Compound	Symmetry	Case	Theory	Result	experimental value
Bi4Se3Te3	Pm	+1% biaxial strain in the (001) plane	PBE+D3(BJ)	distance from tellurium to the furthest atom in its first coordination sphere 3.325 Å; lattice strain Δd/d0 of the (001) planes -1.140 %	-
LaY5Al2O12	Cm	-	DFT-r2SCAN	electron effective mass m* 0.57 mₑ	-
europium titanate (EuTiO3)	Pm-3m	-	SCAN	net magnetic moment μ 1.39 μB/atom	EuTiO3 (I4/mcm): saturation moment per atom = 1.386 μB (powder, in a saturating field, 1.3 K, saturation magnetisation above 1.4 T)
FePdPt2	Pmmm	-	EAM (force field)	mean atomic volume 13.9 Å³ per atom	-